When Ta2VNi6Ga3 (space group Cmcm) is calculated with r2SCAN meta-GGA, the shear elastic modulus is 89 GPa and the Young's modulus is 232 GPa.

When L12 Mn3Sb (space group Pm-3m) is calculated with r2SCAN meta-GGA, the shear elastic modulus is 43 GPa and the Young's modulus is 107 GPa.

When the hafnium oxide HfO2 (space group Pca2_1) is calculated with r2SCAN meta-GGA, the shear elastic modulus is 119 GPa and the Young's modulus is 302 GPa. As measured, HfO2 (P21/c) has a shear modulus of 109.2 GPa (powder, sonic resonance at room temperature). As measured, HfO2 (monoclinic, P21/c) has a Young's modulus of 246 GPa (ceramic, 298 K).

We ran r2SCAN meta-GGA on Zr4Fe7Co (space group P-3m1) and found that its shear elastic modulus is 76 GPa and its Young's modulus is 192 GPa.

We ran r2SCAN+U on the copper manganese rhodium oxide Cu3MnRh4O9 (space group P-6m2) and found that its shear elastic modulus is 47 GPa and its Young's modulus is 130 GPa.

When Fe3H (space group I-4m2) is calculated with r2SCAN meta-GGA, the shear elastic modulus is 57 GPa and the Young's modulus is 154 GPa.

We ran r2SCAN meta-GGA on the yttrium scandium nitride YSc5N6 (space group C2/m) and found that its shear elastic modulus is 156 GPa and its Young's modulus is 373 GPa.

When LiBi2 (space group C2/m) is calculated with r2SCAN+rVV10, the shear elastic modulus is 9 GPa and the Young's modulus is 25 GPa.